Computed values

Cu2Ag2PF (P4mm), at 15 GPa | DFT (LDA) | volume per atom 12.2 A^3/atom
ordered Sn0.5Ge0.5C7 (P-42m) | DFT-PBE | volume per atom 7.7 A^3/atom
GeSb2Se4 (I-4m2), at 1.5 GPa | DFT-PBE | volume per atom 26.3 A^3/atom
NbMoV2O8 (Pmmm) | SevenNet-l3i5 (machine-learned potential) | volume per atom 11.5 A^3/atom
natrite (Na2CO3), -1.5% biaxial strain in the (001) plane | DFT-r2SCAN | volume per atom 11.1 A^3/atom [expt.: unstrained Na2CO3 (C2/m): volume 11.39 Å³/atom (110 K, diffraction)]
MgGePBi (R3m), at 8 GPa | revPBE | volume per atom 23.6 A^3/atom
Hg2CdTe3 (C2), +3% uniaxial strain along [100] | MACE-MPA-0 (machine-learned potential) | volume per atom 33.8 A^3/atom
MgSnSeTe (P4/mmm), -0.75% uniaxial strain along [110] | DFT-PBE | volume per atom 27.1 A^3/atom